Q: What does HISS+SOC give for a neutral S vacancy (site 3 of 5) in Cd4Zn3S5Te2 in R3m (42-atom cell)?
A: The calculated gap between the highest occupied and lowest unoccupied levels is 0.174 eV.

Q: What does GGA-PBEsol give for the point defect I_Te (site 3 of 5) in Pb₄Sn₂STe₅ in No. 156 (1 in 20)?
A: The calculated gap between the highest occupied and lowest unoccupied levels is 0.000 eV and the calculated widest gap in the density of states around E_F is 0.528 eV.

Q: What does DSH give for the point defect Co_Au (site 1 of 2) in KAuCl₄ in No. 14 (1 in 4)?
A: The calculated gap between the highest occupied and lowest unoccupied levels is 3.290 eV, the total spin moment per cell is 2 μB and the largest local magnetic moment (spin contribution) is 2.456 μB.

Task: estimate the RS-DDH result for the neutral point defect V_Al (site 4 of 4) in SrAl₆HfO₁₂ in No. 5 (40-atom cell).
Answer: calculated gap between the highest occupied and lowest unoccupied levels 2.709 eV, total spin moment per cell 3 μB and largest local magnetic moment (spin contribution) 0.436 μB

Task: estimate the r²SCAN result for the point defect Cl_Ge in FeSi-type RuGe (25% Cl).
Answer: calculated gap between the highest occupied and lowest unoccupied levels 0.000 eV

Q: What does RS-DDH give for the point defect Au_Si in K2NiF4-type Ca₂SiO₄ (1 in 5)?
A: The calculated gap between the highest occupied and lowest unoccupied levels is 3.101 eV, the total spin moment per cell is 1 μB and the largest local magnetic moment (spin contribution) is 0.468 μB.

Task: estimate the HSE result for the point defect Bi_Se (site 2 of 4) in Zn₇S₃Se₄ in No. 160 (1 in 12).
Answer: calculated gap between the highest occupied and lowest unoccupied levels 0.000 eV

Q: What does vdW-DF-cx give for HfSnS₃Se in No. 44?
A: The calculated gap between the highest occupied and lowest unoccupied levels is 0.175 eV.

Q: What does HSE give for the neutral point defect Sn_Sb in Cd₂Sn₂As₃Sb in No. 5 (32-atom cell) (remark: doubtful: the moment doesn't fit the electron count, so bands are partly filled on this k-mesh)?
A: The calculated gap between the highest occupied and lowest unoccupied levels is 0.000 eV, the total spin moment per cell is 0.500 μB and the largest local magnetic moment (spin contribution) is 0.155 μB.

Task: estimate the PBEsol+D3(BJ) result for a neutral N interstitial in BaLaNO in Pmc21 (32-atom cell).
Answer: calculated gap between the highest occupied and lowest unoccupied levels 0.234 eV

Task: estimate the HSE result for the neutral point defect Te_Ge (next to 1 Se and 5 Te) in Sn₂Ge₄SeTe₅ in No. 6 (48-atom cell).
Answer: calculated gap between the highest occupied and lowest unoccupied levels 0.000 eV

Task: estimate the GGA-PBEsol result for the point defect Br_Te (site 1 of 4) in Cd₇Se₃Te₄ in No. 160 (1 in 12).
Answer: calculated gap between the highest occupied and lowest unoccupied levels 0.000 eV

Task: estimate the vdW-DF3-opt2 result for the point defect Ge_Si in CuGaSiO₄ in No. 24 (1 in 4).
Answer: calculated gap between the highest occupied and lowest unoccupied levels 0.177 eV

Task: estimate the HSE result for Sn₂Ge₂BSi₇ in No. 8 (far pair).
Answer: calculated gap between the highest occupied and lowest unoccupied levels 0.000 eV

In experiments on Cu2Te2O5Cl2 (P-4), the ordered moment is 0.67 μB (single crystal, for Cu, 1.5 K, single-crystal neutron diffraction).
Task: estimate the HSE result for Cu₂Te₂O₅Cl₂ in No. 81 (remark: not the ground state).
Answer: calculated gap between the highest occupied and lowest unoccupied levels 3.059 eV and largest local magnetic moment (spin contribution) 0.735 μB

Task: estimate the HSE result for CsK₁₁Ga₁₂H₁₂ in No. 12 (close pair) (remark: doubtful).
Answer: calculated gap between the highest occupied and lowest unoccupied levels 0.080 eV

Task: estimate the TM result for SiGe in No. 146.
Answer: calculated gap between the highest occupied and lowest unoccupied levels 0.000 eV

Q: What does HSE give for the point defect B_Ge in Ba₂GeP₂ in No. 14 (1 in 8)?
A: The calculated gap between the highest occupied and lowest unoccupied levels is 0.464 eV, the total spin moment per cell is 0.999 μB and the largest local magnetic moment (spin contribution) is 0.128 μB.

Task: estimate the HSE result for a neutral P-on-Al antisite in Ga2AlBP4 in P3m1 (32-atom cell).
Answer: calculated gap between the highest occupied and lowest unoccupied levels 0.000 eV

Task: estimate the HISS result for the point defect Ti_In in InS in No. 58 (25% Ti).
Answer: calculated gap between the highest occupied and lowest unoccupied levels 1.159 eV, total spin moment per cell 1 μB and largest local magnetic moment (spin contribution) 0.938 μB

Task: estimate the HSE result for a neutral Li interstitial in CsCrVCl6 in P312 (27-atom cell).
Answer: calculated gap between the highest occupied and lowest unoccupied levels 1.796 eV, total spin moment per cell 19 μB and largest local magnetic moment (spin contribution) 3.056 μB

Task: estimate the DD-r2SCANH result for the point defect Ge_Bi in Bi₂S₃O₁₂ in No. 15 (1 in 4).
Answer: calculated gap between the highest occupied and lowest unoccupied levels 3.884 eV and total spin moment per cell 1 μB

Q: What does GGA-PBEsol give for Ba₂SrIn₂As₄ in No. 2?
A: The calculated gap between the highest occupied and lowest unoccupied levels is 0.065 eV.

Q: What does mBEEF give for Ga₄NP₂As in No. 8?
A: The calculated gap between the highest occupied and lowest unoccupied levels is 0.000 eV.

Task: estimate the HISS result for the point defect Sn_S (site 2 of 3) in wurtz-stannite Cu₂CdSiS₄ (1 in 16).
Answer: calculated gap between the highest occupied and lowest unoccupied levels 0.929 eV

Q: What does vdW-DF give for the neutral point defect Snᵢ in Sn₃Pt₂S₁₀ in No. 164 (45-atom cell)?
A: The calculated gap between the highest occupied and lowest unoccupied levels is 0.000 eV.

Task: estimate the r2SCAN+rVV10 result for the point defect Ga_In (site 4 of 4) in In₂BAs₃ in No. 156 (1 in 16).
Answer: calculated gap between the highest occupied and lowest unoccupied levels 0.000 eV

Q: What does HSE give for the point defect Se_O (next to 2 Ge) in GdMnGe₂O₇ in No. 67 (1 in 28)?
A: The calculated gap between the highest occupied and lowest unoccupied levels is 1.948 eV, the total spin moment per cell is 44 μB and the largest local magnetic moment (spin contribution) is 6.931 μB.

Q: What does PBE0 give for the point defect Te_Br in RbBrCl₂ in No. 166 (1 in 12)?
A: The calculated gap between the highest occupied and lowest unoccupied levels is 1.922 eV, the total spin moment per cell is 1 μB and the largest local magnetic moment (spin contribution) is 0.586 μB.

Q: What does HSE give for the point defect Mn_Ge in orthorhombic MgGeN₂ in No. 33 (1 in 8)?
A: The calculated gap between the highest occupied and lowest unoccupied levels is 1.857 eV, the total spin moment per cell is 3 μB and the largest local magnetic moment (spin contribution) is 2.936 μB.

Q: What does HSE give for the point defect In_Sn (4-fold site) in Ru₃Sn₇ in No. 229 (3.57% In)?
A: The calculated gap between the highest occupied and lowest unoccupied levels is 0.000 eV.

Q: What does HSE give for CuSiO3 in P21/m (remark: not the ground state)?
A: The calculated gap between the highest occupied and lowest unoccupied levels is 3.787 eV and the largest local magnetic moment (spin contribution) is 0.752 μB.